Calculated properties

According to DFT-LDA, a nanosheet of 4H-lead(II) iodide (P63mc, #186) (layer count 4) has a VBM depth below vacuum of 6.4 eV.

At the GGA-PBEsol level, Ge2Si2C (Imm2, #44) shows a formation energy of 0.4 eV/atom.

At the r²SCAN level, a neutral Cd monovacancy (site 1 of 3) in HgCd3Mg2Te6 (P3m1, #156) (relative to the pure elements, supercell of 36 atoms) shows an E_f of 2.9 eV.

According to MACE-MPA-0 (machine-learned potential), NiPt2Mg8 (C2/m, #12) has a minimum optical phonon frequency ω_min at the Γ point (imaginary modes negative) of 47.53 cm⁻¹.

According to TM, the (11-20) surface of SrNa2O2 (P-3m1, #164) (11.2 Å slab) has a VBM depth below vacuum of 3.6 eV.

At the r²SCAN level, a neutral In monovacancy (site 2 of 4) in GaIn4As3Sb2 (Cm, #8) (relative to the pure elements, supercell of 30 atoms) (remark: doubtful) shows an E_f of 3.1 eV.

According to r²SCAN, CuAu5Ca6 (C2/m, #12) has an electronic density of states near the Fermi level (within about 0.4 eV) of 0.626 states/eV per atom.

According to PET-OMat-S (machine-learned potential), Ru2ScP2 (I4/mmm, #139) (remark: without LO-TO splitting) has a maximum zone-center phonon frequency (no LO-TO splitting) of 506 cm⁻¹.

In experiments on Cd0.6Mg0.4Te (alloy, F-43m), the band gap is 2.35 eV (film, 5 K). At the GGA-PBEsol level, the (100) surface of Cd3Mg2Te5 (Imm2, #44) (6.9 Å slab) shows a computed Eg of 1.9 eV.

At the vdW-DF2 level, neutral antisite Ti on the vanadium sublattice (next to 4 Ir and 4 V) in IrV2Ti (F-43m, #216) (relative to the pure elements, supercell of 32 atoms) (remark: doubtful: it includes the strain energy of another functional's geometry) shows an E_f of 0.0 eV.

At the r²SCAN level, substitutional Pb on the Al site in AlCr3 (Pm-3n, #223) (on 1 of 8 sublattice sites) shows an energy of substitution of 3.0 eV.

At the GGA-PBEsol level, a neutral Sc monovacancy (next to 5 Ag, 3 Ir and 6 Sc) in Ag3IrSc4 (R-3m, #166) (32-atom supercell) shows an electronic density of states near the Fermi level (within about 0.4 eV) of 0.737 states/eV per atom.

At the WC level, P substituting for O in YCu3O4 (Pm-3n) (1 in 16) shows an electronic density of states near the Fermi level (within about 0.4 eV) of 0.389 states/eV per atom.

According to MS1, substitutional Si on the Ga site in GaIr2Ca3 (R-3c, #167) (on 1 of 4 sublattice sites) (remark: doubtful: it includes the strain energy of another functional's geometry) has an energy of substitution of -0.3 eV.

According to r²SCAN+SOC, a neutral Au monovacancy (next to 12 Au) in AgAu4 (I4/mmm, #139) (supercell of 25 atoms, under silver-rich conditions) (remark: doubtful: it includes the strain energy of another functional's geometry) has an E_f of 0.5 eV.

According to v2-sregTM, the (100) surface of BaZn2InSn (P4/nmm) (9.3 Å film) has a work function Φ of 3.6 eV.

According to PET-OMAD-S (machine-learned potential), TiMo2SiC4 (P3m1) (remark: doubtful: it relaxed to a cell whose proportions differ from the given one's by over 8%) has a minimum optical phonon frequency ω_min at the Γ point (imaginary modes negative) of 67.04 cm⁻¹.

At the GGA-PBEsol level, the (10-10) surface of In3AgRh2La3 (P-62m, #189) (19.6 Å slab) shows a computed Eg of 0.0 eV.

At the WC level, a nanosheet of HfSn2F8 (C2/m, #12) (layer number N = 1) shows a VBM depth below vacuum of 6.6 eV.

According to HSE, a (10-10)-oriented slab of BiMg5 (~8 Å thick ({11-20} of the parent hexagonal lattice), outermost Mg replaced by In) has a computed Eg of 0.0 eV.

At the HSE level, substitutional Mo on the Ti site (site 3 of 3) in Al2W3Ti3C4 (P3m1, #156) (Mo doping level: 11.1%) shows an electronic density of states near the Fermi level (within about 0.4 eV) of 0.341 states/eV per atom.

At the PET-MAD-S 1.6+D3(BJ) (machine-learned potential) level, substitutional Sr on the K site (site 1 of 2) in ZrPbK2Se4 (P2/m, #10) (on 1 of 8 sublattice sites) shows an energy of substitution of -0.6 eV.

According to rev-vdW-DF2, TiHfTe3Se (P1, #1) has a computed Eg of 0.0 eV.

At the GGA-PBEsol level, a neutral Rb monovacancy in NaRbO (P4/nmm, #129) (24-atom supercell) shows a net spin magnetisation per cell of 1 μB and a maximum atom-resolved spin moment of 0.091 μB.